formula; space group; case; method; remark; result; measured
triclinic C18H12F4; No. 2; uniaxial strain ε = +2% along [010]; rVV10; -; atomic volume 9.9 Å3/atom; unstrained C18H12F4 (P-1): volume = 10.41 Å³/atom (183 K, diffraction)
RbCrTe2O8; P-3; -; TASK; -; magnetic moment 0.25 μ_B/atom; -
rosiaite-type PbSb2O6; -; at 7.5 GPa; PBEsol; -; hole conductivity effective mass (directional harmonic mean) 0.691 m₀; -
orthorhombic MnHf4; No. 72; -; PBEsol; doubtful; b-axis lattice constant 12.71 Å; -
As2Se3; -; sheet, +2.4% biaxial strain in its plane; PBEsol; -; "E_strain 5.742 meV atom⁻¹; mean in-plane stress (σ_xx + σ_yy)/2 (negative in compression) 1.196 N/m"; -
tetragonal Pd4Co5; No. 139; -; r2SCAN; doubtful: two programs disagree under PBEsol; imaginary part of the refractive index at 589 nm 4.337; -
monoclinic TiNaSe4; No. 14; under biaxial strain of +2% in the (010) plane; PBEsol; -; "E_strain 3.192 meV atom⁻¹; average in-plane stress (tensile positive) 1.066 GPa"; -
monoclinic La6PAs5; No. 12; -; r2SCAN; -; enthalpy of formation -1.85 eV atom⁻¹; -
tetragonal GeS2; No. 137; +3% uniaxial deformation along [001], cell otherwise fixed; TASK; -; theoretical minimum direct band gap 2.568 eV; -
cubic GaAl3Ru4Mn4Nb4; No. 215; -; MS-PBEl; doubtful: it includes the strain energy of another functional's geometry; enthalpy of formation -0.43 eV atom⁻¹; -
monoclinic Cr3HfC2N2; No. 12; -; r²SCAN+rVV10; doubtful: it includes the strain energy of another functional's geometry; enthalpy of formation -0.38 eV atom⁻¹; -
Cu4AgSn; C2/m; -; PET-MAD-S 1.6 (machine-learned potential); doubtful: it relaxed to a cell whose proportions differ from the given one's by over 8%; atomic volume 14.2 Å3/atom; -